SrSi₂ (strontium disilicide) in I4/mmm | optB88-vdW | near-Fermi-level density of states (DOS, window half-width ≈ 0.2 eV) 0.444 states/eV per atom | mean carrier speed at the Fermi energy 5.034 10⁵ m/s | C11 48.39 GPa | C12 19.70 GPa | C13 -2.02 GPa | C33 123.5 GPa
rock salt yttrium monoselenide in Fm3̄m, (001)-plane biaxial strain: -3% | r2SCAN+rVV10 | near-Fermi-level density of states (DOS, window half-width ≈ 0.2 eV) 0.447 states/eV per atom | mean carrier speed at the Fermi energy 9.000 10⁵ m/s | strain energy E_s 34.39 meV per atom | average in-plane normal stress (+ tensile, − compressive) -8.477 GPa
WSi₂ (tungsten disilicide) in P6/mmm | LDA | near-Fermi-level density of states (DOS, window half-width ≈ 0.2 eV) 0.428 states/eV per atom | mean carrier speed at the Fermi energy 8.343 10⁵ m/s
Co in Fm-3m | LDA | near-Fermi-level density of states (DOS, window half-width ≈ 0.2 eV) 1.289 states/eV per atom | mean carrier speed at the Fermi energy 3.412 10⁵ m/s | spin polarisation of the electronic states near the Fermi level -48.72 % | max. atomic spin moment m_s 1.488 μB; vs measured: Co (cubic close-packed (fcc), nanocrystalline, Fm-3m): ordered moment = 1.8 μB (film, 21.6 nm, for Co, 300 K, SQUID magnetometry)